{"compound": "Cd2InN", "space_group": "P63/mmc", "method": "PET-MAD-S 1.6 (machine-learned potential)", "volume [Å³/atom]": 18.5}
{"compound": "Cu3AlGa2O6", "space_group": "C2/m, #12", "method": "PBEsol", "K0 [GPa]": 172}
{"compound": "Cu3VS3Se", "space_group": "R3m, #160", "system": "uniaxial [11-20] strain of +1.5%, laterally clamped", "method": "B3LYP", "theoretical bandgap [eV]": 2.22}
{"compound": "SiAsH", "space_group": "R3m, #160", "method": "PET-OMAD-S+D3(BJ) (machine-learned potential)", "remark": "doubtful: it relaxed to a cell whose proportions differ from the given one's by over 8%", "volume [Å³/atom]": 17.1}
{"compound": "SnPb3S8", "space_group": "P422, #89", "method": "HSE06", "remark": "doubtful: it includes the strain energy of another functional's geometry", "alloy formation enthalpy from the I4/mcm parent compounds PbS2 and SnS2 [meV atom⁻¹]": 0.921}
{"compound": "BaOBr", "space_group": "C2/m", "method": "rVV10", "remark": "without LO-TO splitting", "highest optical phonon frequency at Γ [cm^-1]": 726}
{"compound": "CrVO4-type GaPO4", "method": "SOGGA11", "theoretical bandgap [eV]": 3.79, "lab value": "GaPO4 (P3121): band gap = 7.1 eV"}
{"compound": "Sc4TiO8", "space_group": "C2/m", "method": "MACE-MPA-0 (machine-learned potential)", "volume [Å³/atom]": 12.6}
{"compound": "Zr6Cr3Ir2Pt", "space_group": "Cmmm, #65", "method": "HSE06", "total magnetic moment per atom [Bohr magnetons per atom]": 0.34}
{"compound": "Al3Ga2PAs4", "space_group": "Imm2, #44", "system": "under 1 GPa pressure", "method": "GFN1-xTB (tight binding)", "remark": "without LO-TO splitting", "highest optical phonon frequency at Γ [cm^-1]": 391}
{"compound": "TiAg3", "space_group": "P63/mmc", "system": "-1% biaxial strain in the (0001) plane", "method": "HSE03", "theoretical bandgap [eV]": 0.00}
{"compound": "Li3BrICl", "space_group": "Cc", "system": "-1.5% biaxial strain in the (100) plane", "method": "r²SCAN", "lowest zone-center optical phonon frequency (negative if imaginary) [cm^-1]": 36.36, "one-third of the trace of the high-frequency dielectric tensor": 2.786, "zero-frequency electronic refractive index (directional average)": 1.669}
{"compound": "Mg2TiCd", "space_group": "P4/mmm, #123", "method": "r²SCAN+SOC", "remark": "not the ground state", "total magnetic moment per atom [Bohr magnetons per atom]": 0.46}
{"compound": "Ti3BC3", "space_group": "P4/mmm", "method": "PBEsol", "electrical resistivity at 300 K [μΩ cm]": 37.0}
{"compound": "Ca2In2Se5", "space_group": "P-3m1, #164", "method": "rev-vdW-DF2", "remark": "doubtful: the gap is so narrow that the bands may be crossed or inverted", "theoretical bandgap [eV]": 0.04}
{"compound": "InGaTe3", "space_group": "Cmc21, #36", "method": "LDA", "heat of formation [eV atom⁻¹]": -0.27}
{"compound": "Cu3PS4", "space_group": "P-43m, #215", "method": "rSCAN", "N(E) within ~0.2 eV of EF [states/eV per atom]": 0.090}
{"compound": "YAu2Si2", "space_group": "I4/mmm", "system": "+4.5% shear strain between [110] and [001]", "method": "r²SCAN", "mean NN distance [angstrom]": 2.557, "shortest center-to-vertex distance in the Y coordination polyhedron [angstrom]": 3.158, "longest Y bond length in the first coordination shell [angstrom]": 3.378}
{"compound": "YScAl2N4", "space_group": "R3m, #160", "system": "ε_biax = -2.4% in the (10-10) plane", "method": "r²SCAN", "theoretical bandgap [eV]": 0.57}
{"compound": "Al3Si2N3O4", "space_group": "I-4m2, #119", "method": "r²SCAN", "heat of formation [eV atom⁻¹]": -1.39}
{"compound": "In2SbS", "space_group": "P4/mmm, #123", "method": "PET-OMAD-S (machine-learned potential)", "lowest zone-center optical phonon frequency (negative if imaginary) [cm^-1]": -53.79}
{"compound": "Sr2Hf3S8", "space_group": "C2/m, #12", "method": "LDA", "heat of formation [eV atom⁻¹]": -2.00}
{"compound": "BaSiF6", "space_group": "Fm-3m, #225", "method": "N12", "static εr": 4.5}
{"compound": "MoSi2-type Au2Al", "system": "+0.8% [110] uniaxial strain", "method": "PBEsol", "lowest zone-center optical phonon frequency (negative if imaginary) [cm^-1]": 89.27}
{"compound": "Cs3AuSeS", "space_group": "R3c, #161", "method": "r²SCAN+D3(BJ)", "electron effective mass [m_0]": 0.47}
{"compound": "AgHg2BSe4", "space_group": "Pmn21", "method": "PBEsol+D3(BJ)", "remark": "doubtful: it includes the strain energy of another functional's geometry", "heat of formation [eV atom⁻¹]": -0.08}
{"compound": "Hf2SnGeO8", "space_group": "Cmmm, #65", "method": "LDA", "hole conductivity effective mass (directional harmonic mean) [m_0]": 1.712}
{"compound": "PdAu7", "space_group": "Fm-3m, #225", "method": "HISS", "lowest zone-center optical phonon frequency (negative if imaginary) [cm^-1]": 60.78}
{"compound": "Sr2SeTe", "space_group": "R-3m, #166", "method": "LAK", "theoretical smallest valence-to-conduction band gap at the same k-point [eV]": 2.936}
{"compound": "BaPd2Si", "space_group": "R-3m, #166", "method": "PBEsol+DMFT", "largest lasting magnetic moment of any d shell in the paramagnetic regime [μ_B]": 0.013, "largest unscreened (instantaneous) d-shell local moment [μ_B]": 0.630, "quasiparticle mass enhancement": 1.008}
{"compound": "WCu5", "space_group": "R32, #155", "method": "TASK", "theoretical bandgap [eV]": 0.00}
{"compound": "Ir2CuZn5", "space_group": "I4/mmm", "method": "PBEsol", "theoretical bandgap [eV]": 0.00}